DFT results

When TlCrIO6 (C2) (ferromagnetic alignment) is calculated with hybrid DFT (HSE06) (remark: doubtful), the theoretical Eg is 1.4 eV.

When V2Au (C2/m) is calculated with vdW-DF-cx, the theoretical Eg is 0.0 eV.

We ran LDA (VWN) on Cd2Hg3S3Se2 (Imm2) and found that its theoretical Eg is 0.0 eV.

We ran r2SCAN+rVV10 on Hf3Ni4 (I4/mmm) (using the Ti3Ni4 cell parameters) and found that its theoretical Eg is 0.0 eV.

We ran HSE06+D3 on C6H6In2F2Se4 (P-1) (P = 1 GPa) and found that its theoretical Eg is 3.7 eV.

We ran RS-DDH on CsNbCl6 (F-43m) and found that its theoretical Eg is 5.3 eV.

When Th4N2As2SO (C222) is calculated with DFT (r2SCAN), the theoretical Eg is 0.7 eV.

We ran DFT-PBEsol on WInO4 (P-3m1) and found that its theoretical Eg is 3.5 eV.

We ran DFT-PBEsol on VCrFe4Pt18 (I4/mmm) (-2.4% biaxial strain in the (001) plane) (remark: not the ground state) and found that its theoretical Eg is 0.0 eV.

When Ba2CoNiSb2 (P-6m2) is calculated with hybrid DFT (HSE06), the theoretical Eg is 0.0 eV.

When Ba3Sb2P (P-62m) is calculated with hybrid DFT (HSE06), the theoretical Eg is 0.8 eV.

We ran GLLB-SC on a sheet of B2NSb and found that its theoretical Eg is 0.7 eV.

We ran HSE06+D3(BJ) on C8H6Cl4 (P-1) and found that its theoretical Eg is 4.3 eV.

We ran HSE03 on VSn2PtS8 (P2/m) (remark: doubtful: the run may have ended in a false, metastable or unconverged electronic or spin state) and found that its theoretical Eg is 0.0 eV.

We ran DD-RSH-CAM on Y3ScO6 (R-3) (P = 4 GPa) and found that its theoretical Eg is 7.6 eV.

We ran revPBE0 on Cs2Cu2ZrTe4 (P2) (ordered C222 structure with 100% unlike-atom pairs) and found that its theoretical Eg is 2.7 eV.

In experiments on CuInS2 (I-42d), the band gap is 1.5 eV (optical absorption and thermoreflectance). We ran r2SCANh on CuInS2 (Fdd2) (I-42d ordering) and found that its theoretical Eg is 1.0 eV.

We ran HSE06+D3 on CF4 (Cmc2_1) and found that its theoretical Eg is 11.7 eV.

When CuAu2Sb (Pmmm) is calculated with DFT (LDA), the theoretical Eg is 0.0 eV.

In experiments on Kr (solid, Fm-3m) at ambient pressure, the band gap is 11.7 eV (20 K, optical absorption). When Kr (Fm-3m) (P = 6 GPa) is calculated with HISS, the theoretical Eg is 9.8 eV.

We ran N12-SX on CrBrI2 (Ama2) (remark: not the ground state) and found that its theoretical Eg is 2.0 eV.

When Zn4GeSb3 (Pm-3m) is calculated with MN12-SX, the theoretical Eg is 0.0 eV.

When L21 MnPd2In is calculated with hybrid DFT (HSE06), the theoretical Eg is 0.0 eV.

We ran HSE12 on Cd5SnS5Se (P3m1) (on the lattice of Pb5SnS5Se) and found that its theoretical Eg is 1.1 eV.

When C8H7BrO2 (P-1) ((001) plane strained biaxially by +2%, remaining dimensions unchanged) is calculated with rVV10, the theoretical Eg is 2.3 eV.

When Ba2Fe2OSe2Cl2 (I4/mmm) is calculated with hybrid DFT (HSE06) (remark: doubtful), the theoretical Eg is 1.9 eV.

In the lab, Zn2PN3 (Cmc21) shows an optical gap of 3.7 eV (at an unstated temperature, by diffuse reflectance spectroscopy, on a powder). When wurtzite-derived Zn2PN3 is calculated with hybrid DFT (HSE06), the theoretical Eg is 4.2 eV.

We ran HISS on Ba2CeSnO6 (Fm-3m) and found that its theoretical Eg is 5.2 eV.

When PtCo4Ni3 (P3m1) is calculated with DFT (LDA), the theoretical Eg is 0.0 eV.

Experimentally, TiO2 (TiO2 (B), C2/m) has a band gap of 3.0 eV (n-type). When TiO2(B) (C2/m) (applied [001]–[010] shear of +2.25%) is calculated with hybrid DFT (HSE06), the theoretical Eg is 4.4 eV.

When TaNb2Mo8 (C2/m) ((001) plane strained biaxially by -1%) is calculated with r2SCAN+SOC, the theoretical Eg is 0.0 eV.

When HfZrAl (P6_3/mmc) is calculated with hybrid DFT (HSE06), the theoretical Eg is 0.0 eV.